tetragonal K4OBr2 (I4/mmm, no. 139); HSE06 hybrid DFT; calculated energy gap: 2.20 eV
MgTi2N2 (P-3m1); r2SCAN meta-GGA; calculated energy gap: 0.00 eV
rhombohedral Ba4SbTe2F7 (R3m, no. 160); HSE06+D3; calculated energy gap: 0.96 eV
Ca(ClO2)2 (C2/m); r2SCAN meta-GGA; calculated energy gap: 2.84 eV
tetragonal ordered Mg0.25Hg0.5Zn0.25S (I-4, no. 82); HSE06 hybrid DFT; calculated energy gap: 1.94 eV
HgInF4 (P-1); HSE06 hybrid DFT; calculated energy gap: 3.84 eV
rhombohedral Ba5CdC12O12N12 (R-3, no. 148); HSE06 hybrid DFT; calculated energy gap: 5.73 eV
HfSe2S (P21/m); HSE06+D3; calculated energy gap: 0.89 eV
TiW2NiB3 (Cmc21); r2SCAN+rVV10; calculated energy gap: 0.00 eV
trigonal Lu2O2S (P-3m1, no. 164); HSE06 hybrid DFT; calculated energy gap: 4.18 eV; vs measured: band gap 4.48 eV (powder, diffuse reflectance)
orthorhombic K2BeZnAs2 (Pmmn, no. 59); HSE06 hybrid DFT; calculated energy gap: 1.54 eV
cubic CuIn5S8 (F-43m, no. 216); HSE06 hybrid DFT; calculated energy gap: 1.15 eV; vs measured: CuIn5S8 (alloy, Fd-3m): band gap 1.28 eV (300 K, photoresponse edge of a surface barrier)
rhombohedral Mg3ONBr (R3m, no. 160); HSE06 hybrid DFT; calculated energy gap: 2.93 eV
orthorhombic ZnICl (Pna21, no. 33); DD-r2SCANH with spin-orbit coupling; calculated energy gap: 5.61 eV
trigonal MgBe3Ge2O8 (P3, no. 143); HSE06 hybrid DFT; calculated energy gap: 4.88 eV
orthorhombic ScTeCl (Cmcm, no. 63); HSE06 hybrid DFT; calculated energy gap: 1.00 eV